DFT-PBEsol predicts that Ba$_2$Ag$_2$CoO$_2$Se$_2$ (space group #139) has a mean atomic volume of 19.0 Å3/atom. When Ba2Ag2CoO2Se2 (I4/mmm) is measured, the volume is 19.85 Å³/atom (298 K, diffraction).
DFT-HSE06 predicts that the Ba-Au-Tl-In compound Ba$_2$Au$_6$Tl$_3$In$_3$ (space group #6) has a mean atomic volume of 25.5 Å3/atom.
DFT-PBEsol gives NaRhSe2 (space group R-3m) a mean atomic volume of 20.1 Å3/atom.
HSE06+D3 predicts that In$_2$Po$_5$ (space group #12) has a mean atomic volume of 37.3 Å3/atom.